{"formula": "Ca2NbO3", "sg": "C2/m", "xc": "MS1", "remark": "doubtful: it includes the strain energy of another functional's geometry", "formation energy [eV per atom]": -2.37}
{"formula": "BaCsI3", "sg": "Cmcm", "xc": "DFT (r2SCAN)", "volume [Å³ per atom]": 53.0}
{"formula": "CrPd3", "sg": "I4/mmm", "case": "at 5 GPa", "xc": "DFT (r2SCAN)", "volume [Å³ per atom]": 14.4}
{"formula": "CrH6LiRb2", "sg": "P-3m1", "xc": "hybrid DFT (HSE06)", "net magnetic moment [μB per atom]": 0.30}
{"formula": "C4H9NO4Se", "sg": "Pc", "case": "pressure: 1.5 GPa", "xc": "r²SCAN+D3(BJ)", "volume [Å³ per atom]": 9.0}
{"formula": "AgAuCs2P2Rb2", "sg": "C2", "case": "sheared by +3.6% between the [010] and [100] axes", "xc": "PBEsol+D3(BJ)", "hole mass (harmonic mean over directions) [m_e]": 1.583}
{"formula": "CrCuRbTe2", "sg": "I-4m2", "xc": "DFT (r2SCAN)", "net magnetic moment [μB per atom]": 0.80}
{"formula": "O2Si", "sg": "P6_322", "case": "-1.6% axial strain in the [11-20] direction", "xc": "DFT (r2SCAN)", "volume [Å³ per atom]": 15.5, "measured": "unstrained O2Si (P3221): volume = 12.55 Å³/atom (diffraction)"}
{"formula": "SnS2", "sg": "R-3m", "case": "-1.2% uniaxial strain along [1-100]", "xc": "HLE17", "calculated band gap [eV]": 1.69, "measured": "unstrained SnS2 (P-3m1): band gap = 2.2 eV (298 K, direct)"}
{"formula": "C8H4N2S2", "sg": "P2_1/c", "case": "pressure: 3 GPa", "xc": "rVV10", "volume [Å³ per atom]": 10.1, "measured": "C8H4N2S2 (P21/c) at ambient pressure: volume = 11.69 Å³/atom (153 K, diffraction)"}
{"formula": "Mn2InGe", "sg": "P4/mmm", "xc": "DFT-PBEsol", "net magnetic moment [μB per atom]": 0.94}
{"formula": "Co3Ta", "sg": "I4/mmm", "xc": "DFT (r2SCAN)", "density of states within about 0.2 eV of the Fermi level [states/eV per atom]": 0.903, "mean Fermi velocity [10⁵ m/s]": 3.003, "spin polarisation near the Fermi level [%]": -65.25, "largest spin moment on one atom [μB]": 1.265}
{"formula": "CuO8Zn7", "sg": "P4/mmm", "xc": "MACE-MPA-0 (machine-learned potential)", "lowest optical phonon at the zone centre (negative if imaginary) [cm⁻¹]": 101.1}
{"formula": "MnS2", "sg": "P-3m1", "case": "+2.4% biaxial strain in the (0001) plane", "xc": "rev-vdW-DF2", "calculated band gap [eV]": 0.00, "measured": "unstrained MnS2 (Pa-3): band gap = 2.0 eV (approximate value quoted from Zhou et al.)"}
{"formula": "C12H14N4O2", "sg": "P21/c", "case": "at 4.5 GPa", "xc": "rVV10", "mean electron effective mass [electron masses]": 1.90}
{"formula": "O6SSrZr", "sg": "P312", "xc": "TASK", "remark": "doubtful", "hole mass (harmonic mean over directions) [m_e]": 3.511}
{"formula": "Ba3Pd2P4", "sg": "C2/m", "xc": "DFT-PBEsol", "shear modulus (Hill average) [GPa]": 38.98, "Young's modulus (Hill average) [GPa]": 99.43, "Poisson's ratio (Hill average)": 0.275, "longitudinal speed of sound in a polycrystal [km/s]": 4.584, "transverse speed of sound in a polycrystal [km/s]": 2.552, "elastic Debye temperature [K]": 297.2}
{"formula": "Ag2AlSc4Zn", "sg": "R-3m", "xc": "MS-PBEl", "remark": "doubtful: it includes the strain energy of another functional's geometry", "formation energy [eV per atom]": -0.39}
{"formula": "CoFe3Ni4", "sg": "P4/mmm", "xc": "DFT (r2SCAN)", "formation energy [eV per atom]": -0.08}
{"formula": "Cl", "sg": "I4/mmm", "xc": "LDA (VWN)", "density of states within about 0.2 eV of the Fermi level [states/eV per atom]": 0.441, "mean Fermi velocity [10⁵ m/s]": 11.36}
{"formula": "CuInLa", "sg": "P6_3/mmc", "xc": "DFT-PBEsol", "remark": "doubtful: it relaxed to a cell whose proportions differ from the given one's by over 8%", "volume [Å³ per atom]": 23.0}
{"formula": "Cu2FeGaO4", "sg": "P-6m2", "case": "sheared by +2.25% between the [1-100] and [0001] axes", "xc": "BEEF-vdW", "density of states within about 0.4 eV of the Fermi level [states/eV per atom]": 0.382, "spin polarisation near the Fermi level [%]": -20.08, "largest spin moment on one atom [μB]": 3.856}
{"formula": "AlNaS2", "sg": "R-3m", "case": "with the lattice vectors of AgAlS2", "xc": "v2-sregTM", "remark": "doubtful", "hole mass (harmonic mean over directions) [m_e]": 0.832}
{"formula": "AgNiIn2", "sg": "P3m1", "case": "at 8 GPa", "xc": "PET-OMAD-S (machine-learned potential)", "volume [Å³ per atom]": 17.1}